Calculated properties

Al5Ta in R-3c, uniaxial strain ε = +1.5% along [0001]; EAM (force field) (remark: doubtful: it relaxed to a cell whose proportions differ from the given one's by over 8%); V/N: 17.0 Å3/atom
calcite-type iron carbonate, +0.8% (0001) biaxial strain; GGA-PBEsol; V/N: 9.5 Å3/atom [observed: unstrained FeCO3 (R-3c): volume 9.77 Å³/atom (diffraction)]